According to optB86b-vdW, hexagonal CdNiTi (P-62m) (remark: doubtful: it includes the strain energy of another functional's geometry) has an enthalpy of formation of -0.09 eV atom⁻¹.

According to PET-OMAD-S (machine-learned potential), hexagonal close-packed Lu has a lowest zone-centre optic mode frequency (negative when imaginary) of 65.84 cm^-1.

According to DFT (PBE), cubic Bi3Sr (Pm-3m) has a theoretical energy gap of 0.00 eV. Experiment gives it a band gap of 0 eV (a metal, no gap).

At the DFT (PBEsol) level, trigonal Mo3Ti3C2O4 (P-3m1) shows an enthalpy of formation of -1.02 eV atom⁻¹.

According to DFT-LDA, paraelectric NbLiO3 has a unit-cell edge length a of 5.128 Å, a c of 13.56 Å, a ρ_calc of 4.769 g/cm^3, a nearest-neighbor distance averaged over all atoms of 1.934 Å and a minimum nearest-neighbour distance for Nb of 1.969 Å. As measured, NbLiO3 (R-3c) has a = 5.138, c = 13.499 Å (diffraction). As measured, NbLiO3 (R3c) has a density of 4.63 g/cm³ (single crystal).

According to DFT-LDA, tetragonal Cu (I4/mmm) has a volume of 10.9 A^3/atom. Experiment gives Cu (Fm-3m) a volume of 11.49 Å³/atom (180 K, diffraction).

According to r2SCAN+rVV10, AuScSTe (R3m) (on the lattice of AuAlSTe) (remark: doubtful) has an electronic DOS in a window of about ±0.2 eV centered on the Fermi energy of 0.041 states/eV per atom.

At the RPBE level, Rb4CuPBr3 (P-6m2) (at 1 GPa) shows an electronic DOS in a window of about ±0.2 eV centered on the Fermi energy of 0.248 states/eV per atom and a largest local spin magnetic moment μ_spin of 0.000 μ_B.

According to DFT (PBE), orthorhombic CuY2TlS4 (Cmcm) has a theoretical energy gap of 0.79 eV.

At the DFT (PBEsol) level, Ge2Sb2Se5 (Cm) (+1.6% biaxial strain in the (010) plane, other dimensions held) shows an energy relative to the unstrained structure of 3.448 meV per atom and an average of the two in-plane principal stresses (tension taken as positive) of 1.327 GPa.

According to DFT (PBEsol), orthorhombic Al2GaAs3 (Imm2) has a theoretical smallest valence-to-conduction band gap at the same k-point of 1.346 eV.

According to rVV10, hexagonal PtMoS4 (P-6m2) (remark: without LO-TO splitting) has an ω_max(Γ) of 416 cm^-1.

At the DFT (r2SCAN) level, tetragonal Ti2CaSrO6 (I-42m) (+1% uniaxial strain along [110], other dimensions held) shows an energy relative to the unstrained structure of 0.967 meV per atom and a σ (uniaxial, tension positive) of 3.096 GPa.

At the DFT (PBE) level, tetragonal Si2GeSn (P-4m2) (+1.6% uniaxial strain along [110]) shows a mean transverse normal strain of -0.417 %.

At the DFT-LDA level, Ta2HfMoSe8 (P3m1) (remark: doubtful: it includes the strain energy of another functional's geometry) shows an enthalpy of formation of -0.85 eV atom⁻¹.

According to DFT (r2SCAN), tetragonal BaTiO3 (P4mm) (-1% uniaxial strain along [100]) has a lowest zone-centre optic mode frequency (negative when imaginary) of -136.1 cm^-1.

At the DFT-LDA level, monoclinic Mo2NbZr3N6 (Cm) (remark: doubtful: it includes the strain energy of another functional's geometry) shows an enthalpy of formation of -1.40 eV atom⁻¹.

According to DFT (PBEsol), trigonal Se (P3_121) (remark: without LO-TO splitting) has an ω_max(Γ) of 201 cm^-1. Measurements on Se (P3121) find a highest zone-centre phonon of 233 cm⁻¹ (trigonal, vibrational spectroscopy).

According to PET-OMAD-S (machine-learned potential), rutile TiO2 (P42/mnm) has a volume of 10.3 A^3/atom. Experiment gives TiO2 (P42/mnm) a volume of 10.40 Å³/atom (diffraction).

At the DFT (r2SCAN) level, a sheet of H2FeO2 (+1% biaxial strain in its plane) shows a lowest zone-centre optic mode frequency (negative when imaginary) of 250.0 cm^-1.

At the HSE06@PBE level, monoclinic PbS2O5 (P2_1/c) shows a theoretical energy gap of 4.96 eV.

At the DFT (PBE) level, rhombohedral BiZn2Br (R-3m) shows a lowest zone-centre optic mode frequency (negative when imaginary) of 29.20 cm^-1.

According to DFT (PBEsol), tetragonal Cu9TiPt2 (P4/mmm) has a volume of 12.5 A^3/atom.

At the PET-OMat-S+D3(BJ) (machine-learned potential) level, monoclinic Ge3SiO8 (P2) (+1.5% shear strain between [001] and [010]) shows an energy relative to the unstrained structure of 0.870 meV per atom and a shear component of the stress tensor of 2.059 GPa.

According to LAK, HgMg4Te5 (I-4) (remark: doubtful: it includes the strain energy of another functional's geometry) has an enthalpy of formation of -0.77 eV atom⁻¹.

According to PET-OMat-S (machine-learned potential), orthorhombic NiCo3Si8 (Cmmm) has a volume of 12.8 A^3/atom.

At the DFT (PBEsol) level, NbSiC2 (P3m1) (P3m1 order with 12% unlike pairs) shows an enthalpy of formation of -0.02 eV atom⁻¹.

At the DFT (PBEsol) level, rhombohedral Al2LuLaO6 (R32) shows a hole conductivity effective mass (directional harmonic mean) of 0.902 m₀.

According to HSE06@PBE, orthorhombic WBi2O6 (Cmce) has a theoretical energy gap of 1.84 eV.

At the DFT (PBEsol) level, tetragonal SiS2 (I-42d) (-1.5% uniaxial strain along [100]) shows a c of 8.711 Å, a ρ_calc of 2.374 g/cm^3, a nearest-neighbor distance averaged over all atoms of 2.140 Å, a min. Si–1NN distance of 2.140 Å, a maximum first-shell bond length around silicon of 2.141 Å and a mean transverse normal strain of 0.274 %. In the lab, unstrained SiS2 (I-42d) shows a = 5.42, c = 8.718 Å (diffraction). In the lab, unstrained SiS2 (orthorhombic, Ibam) shows a density of 2.04 g/cm³.

According to revPBE, LaTaO4 (P-4m2) has a theoretical smallest valence-to-conduction band gap at the same k-point of 2.756 eV.

At the HSEsol level, trigonal HgPbSSe (P3m1) shows a theoretical smallest valence-to-conduction band gap at the same k-point of 1.166 eV.